Calculated properties

## hexagonal Cd1 Pb1 Se6 W6 [P-6, No. 174]
GGA-PBE results
volume per atom: 23 Å³ per atom

## trigonal Cu1 Te2 Y1 [P3m1, No. 156], -1.2% biaxial strain in the (10-10) plane
GGA-PBEsol results
volume per atom: 27 Å³ per atom

## orthorhombic Hf1 O6 Sn2 Ti1 [Pmm2, No. 25], on the lattice of Ge2HfTiO6
GGA-PBE results
remark: doubtful: the result may have an error that comes from the set-up or the analysis
electron effective mass m*: 1.34 mₑ

## monoclinic Br6 Cs5 Rb1 [P2/m, No. 10]
AM05 results
calculated direct band gap: 4.211 eV

## trigonal Ag1 Co2 [P-3m1, No. 164]
vdW-DF-cx results
wavenumber of the lowest-lying optical phonon at the Brillouin zone centre (negative if imaginary): 79.05 cm-1

## WN [P63/mmc], -1.5% biaxial strain in the (0001) plane
PET-OMat-S (machine-learned potential) results
E(ε) − E(0): 11.51 meV/atom
average in-plane normal stress (+ tensile, − compressive): -12.19 GPa

## cubic H2 Ta1 [Fm-3m, No. 225]
CHGNet 0.3.0 (machine-learned potential) results
volume per atom: 8 Å³ per atom

## tetragonal Cl6 Cs2 In1 Li1 [P4/mmm, No. 123]
PET-OMat-S (machine-learned potential) results
Hill-averaged shear modulus GH: 10.77 GPa
E_Hill: 26.46 GPa
C11: 44.46 GPa
C12: 12.52 GPa
C13: 8.45 GPa
C33: 16.47 GPa

## rhombohedral Cl4 Cs6 O1 [R-3c, No. 167]
PW91 results
calculated direct band gap: 2.057 eV

## Sc2YN3 [C2/m]
GGA-PBEsol results
average of the 6 shortest interatomic distances from the Y site: 2.344 angstrom

## trigonal Cd1 O4 Zn3 [P3m1, No. 156], -0.75% biaxial strain in the (0001) plane
GGA-PBEsol results
a-axis lattice constant: 3.269 angstrom
lattice parameter c: 10.96 angstrom
crystallographic density Dx: 6.098 g/cc
average nearest-neighbour interatomic distance: 1.981 angstrom
shortest Cd–X distance (X in the first shell): 2.145 angstrom
d_max from Cd to its first coordination shell: 2.193 angstrom

## rhombohedral Ca8 Cd1 O10 Zn1 [R-3m, No. 166]
MACE-MPA-0 (machine-learned potential) results
remark: without LO-TO splitting
maximum zone-center phonon frequency (no LO-TO splitting): 517 cm-1

## PbGeSSe [Pmc21], -1.5% biaxial strain in the (010) plane, other dimensions held
GGA-PBEsol results
average nearest-neighbour interatomic distance: 2.520 angstrom
shortest Pb–X distance (X in the first shell): 2.831 angstrom
d_max from Pb to its first coordination shell: 3.483 angstrom

## tetragonal Bi1 Cu1 S4 Zn1 [I-4, No. 82], at 0.5 GPa
r²SCAN results
remark: doubtful
electronic density of states near the Fermi level (within about 0.2 eV): 0.226 states/eV per atom

## rhombohedral Hg2 Se1 Te1 [R3m, No. 160]
GGA-PBE results
remark: doubtful
Hill-averaged shear modulus GH: 12.04 GPa
E_Hill: 32.60 GPa
C11: 56.94 GPa
C12: 29.21 GPa
C13: 24.76 GPa
C33: 63.44 GPa

## hexagonal Gd1 Hg1 Pb1 [P6_3/mmc, No. 194]
PET-OMat-S (machine-learned potential) results
C44: 26.23 GPa
Poisson's ratio (Hill): 0.406

## Hf1 Se4 Sn1, free-standing 2D crystal
GGA-PBEsol results
a-axis lattice constant: 3.706 angstrom
lattice parameter b: 6.648 angstrom
average nearest-neighbour interatomic distance: 2.673 angstrom
vertical height h between the lowest and highest atoms: 3.175 angstrom

## cubic Br6 K2 Sc1 Tl1 [Fm-3m, No. 225], at 8 GPa
DFT-LDA results
volume per atom: 29 Å³ per atom

## rhombohedral Mg3 S2 Se1 [R3, No. 146]
r²SCAN results
calculated direct band gap: 3.803 eV

## orthorhombic Se1 V1 [Cmcm, No. 63]
r²SCAN results
volume per atom: 18 Å³ per atom
observed: Se1 V1 (P63/mmc): volume 16.59 Å³/atom (diffraction)

## trigonal C2 Ge2 Hf1 Si3 [P3m1, No. 156]
DFT-LDA results
heat of formation: 0.2 eV/atom

## Ag3Bi [Pm-3m]
r²SCAN results
volume per atom: 20 Å³ per atom

## BaHI [P4/nmm], +2.25% shear strain between [100] and [001]
DFT-LDA results
remark: without LO-TO splitting
maximum zone-center phonon frequency (no LO-TO splitting): 819 cm-1

## SnGe [F-43m]
LAK results
volume per atom: 31 Å³ per atom

## rock-salt ZrS
MACE-MPA-0 (machine-learned potential) results
heat of formation: -1.3 eV/atom

## Hf3N2 [R3m], -0.75% biaxial strain in the (0001) plane
GGA-PBE results
strain component in the direction normal to (0001): 0.508 %

## B2 ScAl
DFT-LDA results
electronic density of states near the Fermi level (within about 0.2 eV): 0.425 states/eV per atom
mean carrier speed at the Fermi energy: 4.429 10⁵ m/s

## Ba4Ta2O9 [P63/m]
PET-OMAD-S (machine-learned potential) results
volume per atom: 18 Å³ per atom
observed: volume 17.83 Å³/atom (diffraction)

## MgZn3S3Te [P3m1], +1.5% uniaxial strain along [11-20]
GGA-PBEsol results
a-axis lattice constant: 3.967 angstrom
lattice parameter c: 12.93 angstrom
crystallographic density Dx: 4.145 g/cc
average nearest-neighbour interatomic distance: 2.376 angstrom
shortest Zn–X distance (X in the first shell): 2.305 angstrom
d_max from Zn to its first coordination shell: 2.624 angstrom

## rhombohedral Mg2 O6 Si1 Ti1 [R3, No. 146], +2.4% uniaxial strain along [11-20], other dimensions held
PET-OMat-S (machine-learned potential) results
E(ε) − E(0): 5.839 meV/atom
stress along the uniaxial loading direction (positive for tension): 7.914 GPa

## tetragonal B8 C4 La1 Y1 [I4/mmm, No. 139]
DFT-LDA results
heat of formation: 0.1 eV/atom

## monoclinic S4 Ta1 Zr1 [P2/m, No. 10]
PBE+D3(BJ) results
electronic density of states near the Fermi level (within about 0.2 eV): 0.344 states/eV per atom